DFT results

With PBEsol, we obtain for In4Hf2GeO12 [P1] (on the lattice of In4Hf2SnO12) an electron effective mass of 0.27 m_0.
Calculations on MnCo₃ intermetallic [P-6m2] (keeping the WCo₃ lattice) with HSE06 yield a density of states within about 0.2 eV of the Fermi energy of 0.176 states/eV per atom, a degree of spin polarisation around E_F of 28.47 % and a largest local magnetic moment (spin contribution) of 3.912 μB. In experiments on unstrained Co0.75Mn0.25 (alloy, Fm-3m), the ordered moment is 0.6 μB (for Co, average moment).
Calculations on NiC₂N₂SeS [Cm] (parallel spins) with revM06 yield a magnetic moment of 0.29 Bohr magnetons per atom.
Calculations on ScNi2 [Fd-3m] with LAK yield a density of states within about 0.2 eV of the Fermi energy of 0.691 states/eV per atom.
Calculations on Al₇P₄Sb₃ [R3] (under biaxial strain of -1% in the (11-20) plane) with HSE06 (remark: doubtful) yield an electron effective mass of 0.31 m_0.
With SOGGA, we obtain for SrPdAs [P-6m2] a K_0 of 74 GPa.
Calculations on Cs₂PoI₆ [Fm-3m] (under biaxial strain of +3% in the (110) plane) with r²SCAN yield a computed E_gap of 1.82 eV.
With r2SCAN+D3(BJ), we obtain for C₆H₆N₂O₄S [Cc] (shear strain of +1.5% between the [001] and [010] directions) (remark: doubtful) a harmonic mean of the directional hole effective masses of 2.852 m_0.
Calculations on ordered ZnSe₀.₇₅S₀.₂₅ [P-43m] with SevenNet-0 (machine-learned potential) yield a K_0 of 61 GPa.
With r²SCAN, we obtain for BeMgHgSe3 [Cm] an E_f of -0.84 eV/atom.
With optPBE-vdW, we obtain for Ba₈Cd₃Cu₃Zn₂ intermetallic [P1] (remark: doubtful: it includes the strain energy of another functional's geometry) an E_f of -0.21 eV/atom.
Calculations on CrAg₂ intermetallic [Cmcm] with PBEsol (remark: not the ground state) yield a magnetic moment of 1.35 Bohr magnetons per atom.